According to DFT-PBE, ScFe$_3$Mn$_3$Sn$_6$ (P6mm) ((0001) in-plane biaxial strain of +0.75%) has a cell length a of 5.447 Å, a c-axis length of 8.926 Å, a theoretical density of 7.889 g/cm³, an average nearest-neighbor distance of 2.748 Å, a min. Sn–1NN distance of 2.705 Å and a longest Sn bond length in the first coordination shell of 3.034 Å.

According to DFT-r2SCAN, Pb$_2$TiHfO$_6$ (P4/mmm) has a cell length a of 4.049 Å, a c-axis length of 8.017 Å, a theoretical density of 9.310 g/cm³ and an average nearest-neighbor distance of 2.145 Å.

According to DFT-PBE, PdNi$_6$AuIn$_4$ (Pmm2) has a cell length a of 4.419 Å, a length of lattice vector b of 5.192 Å, a c-axis length of 8.880 Å, a theoretical density of 9.085 g/cm³, an average nearest-neighbor distance of 2.569 Å and a min. Pd–1NN distance of 2.542 Å.

According to DFT-PBEsol, hexagonal erbium disilicide ((0001) in-plane biaxial strain of -3%) has a cell length a of 3.904 Å, a c-axis length of 3.919 Å, a theoretical density of 7.171 g/cm³, an average nearest-neighbor distance of 2.498 Å, a min. Si–1NN distance of 2.254 Å and a longest Si bond length in the first coordination shell of 2.254 Å. As measured, unstrained ErSi2 (P6/mmm) has a density of 7.257 g/cm³ (X-ray). As measured, unstrained ErSi2 (hexagonal, AlB2 type, P6/mmm) has a = 3.799, c = 4.09 Å (Si-deficient, also given as ErSi1.7).

At the DFT-PBEsol level, PbHf$_3$Se$_8$ (Cmmm) (ε_[010] = -1.5%, uniaxial) shows a cell length a of 8.964 Å, a length of lattice vector b of 8.953 Å, a c-axis length of 7.932 Å, a theoretical density of 7.170 g/cm³, an average nearest-neighbor distance of 2.615 Å and a min. Hf–1NN distance of 2.574 Å.

At the DFT-PBE level, Sc$_3$Zn$_2$InO$_8$ (Cm) ((010) in-plane biaxial strain of +1%) shows a cell length a of 18.05 Å, a length of lattice vector b of 3.378 Å, a c-axis length of 6.005 Å, a theoretical density of 4.638 g/cm³, an average nearest-neighbor distance of 2.052 Å and a min. Zn–1NN distance of 2.000 Å.

According to DFT-PBEsol, hexagonal InGaO$_3$ (ε_[0001] = +0.5%, uniaxial) has a cell length a of 3.324 Å, a c-axis length of 12.12 Å, a theoretical density of 6.659 g/cm³, an average nearest-neighbor distance of 1.994 Å, a min. In–1NN distance of 2.193 Å and a longest In bond length in the first coordination shell of 2.193 Å. Experiment gives unstrained InGaO3 (P63/mmc) a = 3.31, c = 12.039 Å (diffraction).

At the PBE+D3(BJ) level, ordered WS$_{0.75}$Se$_{1.25}$ (P3m1) shows a cell length a of 3.231 Å, a c-axis length of 25.06 Å, a theoretical density of 8.985 g/cm³, an average nearest-neighbor distance of 2.473 Å, a min. Se–1NN distance of 2.526 Å and a longest Se bond length in the first coordination shell of 2.535 Å.

According to DFT-PBE, Ti$_2$N$_2$O (Cc) ((001) in-plane biaxial strain of -1.2%) has a cell length a of 8.673 Å, a length of lattice vector b of 5.104 Å, a c-axis length of 5.584 Å, a theoretical density of 4.422 g/cm³, an average nearest-neighbor distance of 1.880 Å and a min. N–1NN distance of 1.853 Å.

At the PBE+D3(BJ) level, In$_4$Te$_2$SeS (P3m1) ((0001) in-plane biaxial strain of -4.5%) shows a cell length a of 3.957 Å, a c-axis length of 17.47 Å, a theoretical density of 5.787 g/cm³, an average nearest-neighbor distance of 2.693 Å, a min. S–1NN distance of 2.559 Å and a longest S bond length in the first coordination shell of 2.559 Å.

According to DFT-PBEsol, GeSi$_2$O$_6$ (C222) has a cell length a of 5.132 Å, a length of lattice vector b of 9.031 Å, a c-axis length of 5.657 Å, a theoretical density of 2.847 g/cm³, an average nearest-neighbor distance of 1.627 Å and a min. Ge–1NN distance of 1.730 Å.

According to DFT-PBE, Cd$_3$S$_2$Se (P3m1) ((0001) in-plane biaxial strain of -1%) has a cell length a of 4.213 Å, a c-axis length of 10.53 Å, a theoretical density of 4.929 g/cm³, an average nearest-neighbor distance of 2.579 Å, a min. S–1NN distance of 2.560 Å and a longest S bond length in the first coordination shell of 2.576 Å.

According to DFT-PBEsol, ScCd$_4$ (I4/m) (ε_[001] = -3%, uniaxial) has a cell length a of 6.787 Å, a c-axis length of 4.422 Å, a theoretical density of 8.065 g/cm³, an average nearest-neighbor distance of 2.966 Å, a min. Sc–1NN distance of 3.053 Å and a longest Sc bond length in the first coordination shell of 3.148 Å.

At the DFT-PBE level, ordered NiGa$_{0.5}$Al$_{0.5}$ (P4/mmm) shows a cell length a of 4.091 Å, a c-axis length of 2.928 Å, a theoretical density of 7.254 g/cm³ and an average nearest-neighbor distance of 2.515 Å.

At the DFT-PBE level, V$_4$AlC$_3$ MAX phase ((0001) in-plane biaxial strain of +4.5%) shows a cell length a of 3.057 Å, a c-axis length of 22.19 Å, a theoretical density of 4.933 g/cm³, an average nearest-neighbor distance of 2.164 Å, a min. C–1NN distance of 2.037 Å and a longest C bond length in the first coordination shell of 2.138 Å. Experiment gives unstrained V4AlC3 (P63/mmc) a = 2.93, c = 22.74 Å and a density of 5.16 g/cm³ (theoretical density from lattice parameters).

According to DFT-r2SCAN, Zr2AlC MAX phase (P63/mmc) (-2% biaxial strain in the (0001) plane) has a cell length a of 3.252 Å, a c-axis length of 14.75 Å, a theoretical density of 5.442 g/cm³, an average nearest-neighbor distance of 2.468 Å, a min. Zr–1NN distance of 2.273 Å and a longest Zr bond length in the first coordination shell of 2.273 Å. Experimentally, unstrained Zr2AlC (P63/mmc) has a = 3.323, c = 14.57 Å (powder XRD) and a density of 5.3 g/cm³ (theoretical density from lattice parameters).

At the DFT-PBE level, ordered Sn$_{0.25}$Ge$_{0.75}$O$_2$ (Cmmm) shows a cell length a of 6.419 Å, a length of lattice vector b of 6.513 Å, a c-axis length of 5.999 Å, a theoretical density of 6.152 g/cm³, an average nearest-neighbor distance of 1.928 Å and a min. Sn–1NN distance of 2.046 Å.

According to DFT-PBEsol, Sc5InN6 (C2/m) (+3% biaxial strain in the (001) plane) has a cell length a of 16.98 Å, a length of lattice vector b of 3.283 Å, a c-axis length of 5.453 Å, a theoretical density of 4.945 g/cm³, an average nearest-neighbor distance of 2.203 Å and a min. Sc–1NN distance of 2.175 Å.

According to DFT-PBE, Ti$_3$CN$_2$ (P2$_1$/m) ((001) in-plane biaxial strain of -1%) has a cell length a of 5.189 Å, a length of lattice vector b of 2.991 Å, a c-axis length of 7.446 Å, a theoretical density of 5.277 g/cm³, an average nearest-neighbor distance of 2.114 Å and a min. Ti–1NN distance of 2.105 Å.

According to DFT-PBE, ordered GeSe$_{0.5}$Te$_{0.5}$ (R$\bar{3}$m) (at 1.5 gigapascals) has a cell length a of 4.096 Å, a c-axis length of 20.00 Å, a theoretical density of 6.032 g/cm³, an average nearest-neighbor distance of 2.863 Å, a min. Te–1NN distance of 2.958 Å and a longest Te bond length in the first coordination shell of 2.958 Å.

At the DFT-PBEsol level, Ba$_3$B$_2$As$_4$ (P2$_1$2$_1$2$_1$) shows a cell length a of 4.767 Å, a length of lattice vector b of 13.49 Å, a c-axis length of 16.89 Å, a theoretical density of 4.483 g/cm³, an average nearest-neighbor distance of 2.299 Å and a min. As–1NN distance of 1.862 Å.

According to DFT-PBE, TiMoN2 (R-3m) has a cell length a of 3.008 Å, a c-axis length of 15.08 Å, a theoretical density of 7.240 g/cm³ and an average nearest-neighbor distance of 2.123 Å.

At the DFT-PBEsol level, Pb$_2$GaSbO$_6$ (P4/mmm) (ε_[110] = +1.5%, uniaxial) shows a cell length a of 3.979 Å, a c-axis length of 7.972 Å, a theoretical density of 9.238 g/cm³, an average nearest-neighbor distance of 2.114 Å, a min. Ga–1NN distance of 1.989 Å and a longest Ga bond length in the first coordination shell of 2.023 Å.

According to DFT-PBE, Pt2PdNiSi4 (Pm) (at 20 GPa) has a cell length a of 5.338 Å, a length of lattice vector b of 3.434 Å, a c-axis length of 5.769 Å, a theoretical density of 10.48 g/cm³, an average nearest-neighbor distance of 2.338 Å and a min. Pt–1NN distance of 2.329 Å.

According to PBE+U, Eu2YMn (Pnma) has a cell length a of 8.081 Å, a length of lattice vector b of 10.07 Å and a c-axis length of 6.497 Å.

At the PBE+D3(BJ) level, W2Mo2Se7Te (Pm) shows a cell length a of 5.721 Å, a length of lattice vector b of 3.307 Å, a c-axis length of 12.92 Å, a theoretical density of 8.422 g/cm³, an average nearest-neighbor distance of 2.548 Å and an angle between the a and c axes of the conventional cell of 90.02 degrees.

At the PBE+D3(BJ) level, TiSnS2Se2 (P-6m2) (at 6 GPa) shows a cell length a of 3.451 Å, a c-axis length of 11.21 Å, a theoretical density of 5.585 g/cm³, an average nearest-neighbor distance of 2.554 Å and an average distance from the Ti site to its 6 nearest neighbors of 2.536 Å.

According to DFT-PBE, YGaAl2O6 (R32) (R32 order with 100% unlike pairs) has a cell length a of 5.167 Å, a c-axis length of 27.56 Å, a theoretical density of 4.826 g/cm³ and an average nearest-neighbor distance of 1.957 Å.

According to DFT-PBE, rhodium monosilicide (RhSi) (P2$_1$/c) (ε_[001] = -2.4%, uniaxial) has a cell length a of 4.637 Å, a length of lattice vector b of 4.643 Å, a c-axis length of 5.501 Å, a theoretical density of 8.120 g/cm³, an average nearest-neighbor distance of 2.414 Å and a min. Si–1NN distance of 2.414 Å. When RhSi (P21/c) is measured, a = 4.589, b = 4.573, c = 5.524 Å (powder, on the paper's own axes). When unstrained RhSi (cubic, P213) is measured, the density is 8.513 g/cm³.

According to DFT-PBEsol, GeSi2P4 (P21/m) (-2.4% biaxial strain in the (100) plane) has a cell length a of 9.845 Å, a length of lattice vector b of 3.626 Å, a c-axis length of 9.589 Å, a theoretical density of 2.780 g/cm³, an average nearest-neighbor distance of 2.260 Å and a min. P–1NN distance of 2.236 Å.

At the DFT-PBEsol level, a 2D slab of ordered Sn$_{0.5}$Ge$_{0.5}$O$_2$ (-1.6% uniaxial strain along the shortest lattice vector) shows a cell length a of 2.983 Å, a length of lattice vector b of 5.283 Å, an average nearest-neighbor distance of 1.962 Å, a geometric thickness (center to center of the outermost atoms) of 2.018 Å, a min. Sn–1NN distance of 2.056 Å and a longest Sn bond length in the first coordination shell of 2.097 Å.

At the DFT-PBEsol level, Pb$_2$HfSnO$_6$ (Pmm2) shows a cell length a of 4.097 Å, a length of lattice vector b of 8.147 Å, a c-axis length of 4.155 Å, a theoretical density of 9.671 g/cm³, an average nearest-neighbor distance of 2.131 Å and a min. O–1NN distance of 1.987 Å.